NdZnB5O10 (P21/c): calculated and measured properties

### Volume
| source | value | notes |
|---|---|---|
| DFT (r2SCAN) | 9.18 Å³/atom | calculated |
| experiment | 9.18 Å³/atom | diffraction |